DFT results

At the SCAN+rVV10 level, TiNiSi [P-62m] shows a N(E) within ~0.2 eV of E<sub>F</sub> of 0.569 states/eV per atom.
According to HSE06, tetragonal VGe<sub>2</sub> [I4/mmm, No. 139] ([001]–[110] shear strain: +5.4%) has a N(E) within ~0.2 eV of E<sub>F</sub> of 0.329 states/eV per atom, a mean Fermi velocity ⟨v<sub>F</sub>⟩ of 6.283 10⁵ m/s, a strain energy of 20.87 meV atom⁻¹ and a shear stress component of 8.748 GPa.
At the r²SCAN level, L12-ordered Au<sub>3</sub>Cu (-1.5% strain applied along the [111] axis) shows a N(E) within ~0.2 eV of E<sub>F</sub> of 0.304 states/eV per atom, a mean Fermi velocity ⟨v<sub>F</sub>⟩ of 9.182 10⁵ m/s, a strain energy of 0.888 meV atom⁻¹ and a uniaxial stress (tension positive) of -1.287 GPa.
According to r2SCAN+rVV10, alpha-ZrSi [Pnma] has a N(E) within ~0.2 eV of E<sub>F</sub> of 0.239 states/eV per atom.
According to optB86b-vdW, tetragonal Ca<sub>2</sub>CuO<sub>4</sub> [I4/mmm, No. 139] (keeping the Sr<sub>2</sub>CuO<sub>4</sub> lattice) has a N(E) within ~0.2 eV of E<sub>F</sub> of 0.637 states/eV per atom.
According to r2SCAN+SOC, hexagonal NbIrCo [P6<sub>3</sub>/mmc, No. 194] (at 8 GPa) has a N(E) within ~0.2 eV of E<sub>F</sub> of 0.711 states/eV per atom.
At the r2SCAN+SOC level, VWS₄ [Amm2] (fixed NbWS₄ cell) shows a N(E) within ~0.2 eV of E<sub>F</sub> of 0.232 states/eV per atom, a largest local magnetic moment (spin contribution) of 1.046 μB and a maximum absolute site-resolved orbital moment m<sub>orb</sub> of 0.006 μB.
In the lab, ZrN (Fm-3m) shows a plasma energy of 8.07 eV (film, 295 K, Drude-Lorentz fit to published optical spectra) and a plasma energy of 7.35 eV (film, 295 K, Drude-Lorentz fit to published optical spectra). According to r²SCAN, rock-salt ZrN [Fm-3m] (+3% biaxial strain in the (111) plane) has a N(E) within ~0.2 eV of E<sub>F</sub> of 0.323 states/eV per atom, a mean Fermi velocity ⟨v<sub>F</sub>⟩ of 10.13 10⁵ m/s, a direction-averaged ω<sub>p</sub> of 8.513 eV, an unscreened plasma energy in the basal plane of 8.458 eV, a Drude ħω_p (c-axis component) of 8.622 eV and an orientation-averaged ρλ product of 7.108 10⁻¹⁶ Ω m².
According to PBEsol, trigonal InB<sub>2</sub>P<sub>2</sub>Sb [P3m1, No. 156] (keeping the GaB<sub>2</sub>P<sub>2</sub>Sb lattice) has a N(E) within ~0.2 eV of E<sub>F</sub> of 0.174 states/eV per atom.
According to r²SCAN, rhombohedral Sr<sub>2</sub>Au<sub>3</sub>Sn [R-3m, No. 166] has a N(E) within ~0.2 eV of E<sub>F</sub> of 0.404 states/eV per atom, a direction-averaged ω<sub>p</sub> of 5.323 eV, an unscreened plasma energy in the basal plane of 4.711 eV, a Drude ħω_p (c-axis component) of 6.372 eV, an orientation-averaged ρλ product of 15.02 10⁻¹⁶ Ω m² and an ab-plane ρ × λ of 18.11 10⁻¹⁶ Ω m².
At the r²SCAN level, orthorhombic Mg<sub>3</sub>Au<sub>2</sub>Zn [Cmmm, No. 65] shows a N(E) within ~0.2 eV of E<sub>F</sub> of 0.268 states/eV per atom, a direction-averaged ω<sub>p</sub> of 8.037 eV and an orientation-averaged ρλ product of 10.05 10⁻¹⁶ Ω m².
At the vdW-DF-cx level, tetragonal Sn<sub>3</sub>Si<sub>7</sub> [I-4m2, No. 119] (+1.5% strain applied along the [110] axis) (remark: doubtful: the average over energy may be far from the value at the Fermi level itself, and can even change the other way) shows a N(E) within ~0.2 eV of E<sub>F</sub> of 0.134 states/eV per atom.